Calculated properties

With r2SCAN, we obtain for ZnPbSn2P3Sb [No. 1] (+1% biaxial strain in the (100) plane) a length of lattice vector a of 5.924 Å, a b of 6.251 Å, a c-axis length of 6.955 Å, a density ρ of 5.449 g cm⁻³, an avg. NN distance rNN of 2.538 Å and a smallest first-neighbour distance of lead of 2.818 Å.

With r2SCAN, we obtain for AlBP2 [No. 31] (+2.4% uniaxial strain along [001]) a length of lattice vector a of 3.467 Å, a b of 6.285 Å, a c-axis length of 5.871 Å, a density ρ of 2.589 g cm⁻³, an avg. NN distance rNN of 2.084 Å and a smallest first-neighbour distance of phosphorus of 1.976 Å.

With PBEsol, we obtain for anatase titanium dioxide (-0.8% biaxial strain in the (001) plane) a length of lattice vector a of 3.743 Å, a c-axis length of 9.686 Å, a density ρ of 3.909 g cm⁻³, an avg. NN distance rNN of 1.920 Å, a smallest first-neighbour distance of oxygen of 1.920 Å and a longest O bond length in the first coordination shell of 1.994 Å. When unstrained TiO2 (anatase, I41/amd) is measured, a = 3.782, c = 9.502 Å (single crystal, diffraction) and the density is 3.87 g/cm³ (specific gravity).

Calculations on intermetallic NiAuIn [No. 74] (+2% uniaxial strain along [010]) with r2SCAN yield a length of lattice vector a of 5.517 Å, a b of 6.773 Å, a c-axis length of 5.915 Å, a density ρ of 11.13 g cm⁻³, an avg. NN distance rNN of 2.637 Å and a smallest first-neighbour distance of nickel of 2.637 Å.

With r2SCAN, we obtain for the titanium niobium antimonide Ti2NbSb [No. 40] a length of lattice vector a of 5.235 Å, a b of 7.315 Å, a c-axis length of 7.463 Å, a density ρ of 7.214 g cm⁻³ and an avg. NN distance rNN of 2.680 Å.

With PBEsol, we obtain for Pd2CuAl3 [P-3m1] a length of lattice vector a of 4.260 Å, a c-axis length of 5.229 Å, a density ρ of 7.219 g cm⁻³ and an avg. NN distance rNN of 2.593 Å.

With HSE06, we obtain for the francium cesium lead fluoride FrCsPb2F6 [No. 225] (-2.4% biaxial strain in the (111) plane) a length of lattice vector a of 9.699 Å, a density ρ of 6.451 g cm⁻³, an avg. NN distance rNN of 2.613 Å, a smallest first-neighbour distance of lead of 2.424 Å, a longest Pb bond length in the first coordination shell of 2.425 Å and a strain perpendicular to the (111) plane of 2.982 %.

With r2SCAN, we obtain for intermetallic CaScCu2Pb2 [No. 164] (+1% biaxial strain in the (0001) plane) a length of lattice vector a of 4.548 Å, a c-axis length of 7.464 Å, a density ρ of 7.780 g cm⁻³, an avg. NN distance rNN of 2.819 Å, a smallest first-neighbour distance of calcium of 3.299 Å and a longest Ca bond length in the first coordination shell of 3.732 Å.

With r2SCAN, we obtain for α-boron (+1.5% uniaxial strain along [11-20]) a length of lattice vector a of 4.904 Å, a c-axis length of 12.51 Å, a density ρ of 2.458 g cm⁻³, an avg. NN distance rNN of 1.722 Å, a smallest first-neighbour distance of boron of 1.668 Å and a longest B bond length in the first coordination shell of 2.075 Å. Experiment gives unstrained B (α-rhombohedral, R-3m) a = 4.91, c = 12.57 Å. Experiment gives unstrained B (β-rhombohedral, R-3m) a density of 2.3 g/cm³ (single crystal, X-ray density, X-ray diffraction).

Calculations on Pd3Ag [Cmmm] with r2SCAN yield a length of lattice vector a of 5.544 Å, a b of 8.035 Å, a c-axis length of 2.770 Å, a density ρ of 11.50 g cm⁻³, an avg. NN distance rNN of 2.770 Å and an average distance from Pd to its 12 nearest neighbors of 2.794 Å.

Calculations on intermetallic Y2AgCu3 [No. 99] with r2SCAN yield a length of lattice vector a of 3.514 Å, a c-axis length of 8.951 Å, a density ρ of 7.157 g cm⁻³ and an avg. NN distance rNN of 2.791 Å.

With r2SCAN, we obtain for the lanthanum copper germanide La3CuGe3 [No. 44] (-1% biaxial strain in the (001) plane) a length of lattice vector a of 4.149 Å, a b of 4.424 Å, a c-axis length of 18.80 Å, a density ρ of 6.718 g cm⁻³, an avg. NN distance rNN of 2.742 Å and a smallest first-neighbour distance of germanium of 2.365 Å.

With r2SCAN, we obtain for Au4Ag2ZnCd [I4/mmm] (+3% uniaxial strain along [110]) (remark: doubtful: two programs disagree under PBEsol) a length of lattice vector a of 4.260 Å and a c-axis length of 15.31 Å.

Calculations on Fr5CuO2Po [No. 123] with r2SCAN yield a length of lattice vector a of 6.146 Å, a c-axis length of 9.737 Å, a density ρ of 6.410 g cm⁻³, an avg. NN distance rNN of 2.770 Å, a smallest first-neighbour distance of oxygen of 1.791 Å and a longest O bond length in the first coordination shell of 1.791 Å.

With r2SCAN, we obtain for intermetallic BaPtZnIn [No. 160] a length of lattice vector a of 4.507 Å, a c-axis length of 18.19 Å, a density ρ of 7.982 g cm⁻³, an avg. NN distance rNN of 2.883 Å, a smallest first-neighbour distance of platinum of 2.602 Å and a longest Pt bond length in the first coordination shell of 2.823 Å.

With r2SCAN, we obtain for NaSbTe2 [R3m] a length of lattice vector a of 4.369 Å, a c-axis length of 23.45 Å, a density ρ of 5.138 g cm⁻³ and an avg. NN distance rNN of 3.135 Å. As measured, NaSbTe2 (cubic, Fm-3m) has a density of 5.24 g/cm³ (calculated from lattice parameters; quenched, metastable).